[DD-r²SCANH] AuCl3 (space group P21/c), under an applied pressure of 8 GPa: computed Eg^dir = 1.998 eV
[DFT (r2SCAN)] FeIr2Al4 (space group P4/mmm): E_f = -0.67 eV/atom
[DFT (PBEsol)] Sr3RuFe2O9 (space group P-3m1), (11-20) biaxial strain, ε = +0.5%: net magnetic moment μ = 0.65 μB per atom
[v2-sregTM] ZrPt7 (space group Fm-3m), +3% uniaxial strain along [111], other dimensions held: computed E_gap = 0.00 eV
[hybrid DFT (HSE06)] SrCaNi8Sn4 (space group I422) (remark: doubtful: it includes the strain energy of another functional's geometry): E_f = -0.35 eV/atom
[DFT (r2SCAN)] Ba2PbS3 (space group P-3m1), keeping the Ba2CaS3 lattice: bulk modulus B = 58 GPa
[GFN1-xTB (tight binding)] brookite TiO2 (space group Pbca), (001) biaxial strain, ε = +0.75% (remark: doubtful): effective mass of electrons = 2.84 mₑ [observed: unstrained TiO2 (anatase, I41/amd): electron mass = 1 m_e (approximate)]
[v2-sregTM] Ca3CuN2O (space group P4/mmm), +3% uniaxial strain along [001]: electronic DOS in a window of about ±0.2 eV centered on the Fermi energy = 0.551 states/eV per atom
[hybrid DFT (HSE06)] Zn4NiCuGa2 (space group P4/mmm): computed E_gap = 0.00 eV
[PET-OMat-S (machine-learned potential)] Co2VSi2 (space group I4/mmm), on the lattice of Co2ZrSi2: bulk modulus B = 117 GPa
[DFT (PBEsol)] AlB6Sb7 (space group R3): computed E_gap = 0.63 eV
[DFT (PBEsol)] LiAlSe2 (space group R3m): computed Eg^dir = 0.749 eV [observed: LiAlSe2 (Pna21): band gap = 3.6 eV (powder, optical band gap)]